DFT results

Within PBEsol, Al3AsIn5P7 (Cm, No. 8) (+1.5% biaxial strain in the (001) plane) is found to have a calculated band gap of 1.14 eV.

Within PBE, beta-Si3N4 (P63/m) (+2.4% uniaxial strain along [0001]) is found to have a calculated band gap of 3.73 eV. Measurements on unstrained Si3N4 (Fd-3m) find a band gap of 5.05 eV.

Within PW91, C3Sn (P-4m2, No. 115) is found to have a calculated band gap of 0.42 eV.

Within HSE06@PBE, Ge8SSe7 (Cm) (-2.25% uniaxial strain along [010], other dimensions held) is found to have a calculated band gap of 1.06 eV.

hexagonal zinc monosulfide (+1% biaxial strain in the (0001) plane) was studied in WC, where its calculated band gap equals 1.89 eV. In experiments on unstrained ZnS (2H, P63mc), the band gap is 3.91 eV (2 K, gap at Gamma).

Ge2SbSe5V (P3m1, No. 156) was studied in optB88-vdW, where its calculated band gap equals 0.00 eV.

Within r²SCAN, HfN5Nb2V2 (R3m, No. 160) is found to have a calculated band gap of 0.00 eV.

Within PBEsol, Cs3CuO (P63/mmc, No. 194) (-1% uniaxial strain along [1-100]) is found to have a calculated band gap of 1.57 eV.

Within HSE06@PBE, K2Na2OCl2 (I4/mmm) is found to have a calculated band gap of 2.71 eV.

Within LDA, a 2D form of S2SnZn is found to have a calculated band gap of 1.33 eV.

Within r²SCAN, BiNbO6Pb2 (Amm2, No. 38) (-3% biaxial strain in the (010) plane) is found to have a calculated band gap of 2.17 eV.

Within B3LYP, GaSnSr (P63/mmc, No. 194) is found to have a calculated band gap of 0.00 eV.

A 2D form of ordered Ga2Se0.5S2.5 was studied in PBEsol0, where its calculated band gap equals 3.72 eV.

BaNiOSe (Cmcm) was studied in PBE, where its calculated band gap equals 0.00 eV.

Within HSE06@PBE, t-hafnium(IV) oxide is found to have a calculated band gap of 6.46 eV. As measured, HfO2 (monoclinic, P21/c) has a band gap of 5.7 eV.

Within HSE06@PBE, Ge2HfO5Zn (P3m1, No. 156) (remark: doubtful: the step to a band edge, which was taken from another method's bands, may not hold here) is found to have a calculated band gap of 1.95 eV.

Within LDA, ordered Hf0.5Zr0.5N (P-6m2, No. 187) (-0.8% biaxial strain in the (0001) plane) is found to have a calculated band gap of 0.00 eV.

Within HSE06@PBE, Ge2Te5Y2 (P-3m1, No. 164) is found to have a calculated band gap of 1.33 eV.

Within LAK, CdGe2O7Sn (C2, No. 5) (+2% uniaxial strain along [100]) is found to have a calculated band gap of 2.79 eV.

Within HSE06@PBE, FH3Na4 (Pm-3m, No. 221) is found to have a calculated band gap of 4.94 eV.

Within revPBE, Ge2NbSi2Ti (C2, No. 5) (+1.6% biaxial strain in the (100) plane) is found to have a calculated band gap of 0.00 eV.

Within HSE06@PBE, 4H-stannic sulfide is found to have a calculated band gap of 1.89 eV. In the lab, it shows a band gap of 2.22 eV (4-layer polytype, optical absorption).

As2Ge2S2Te3 (Cm, No. 8) was studied in PBE, where its calculated band gap equals 0.17 eV.

Within HSE06, a sheet of CaI2 is found to have a calculated band gap of 4.99 eV.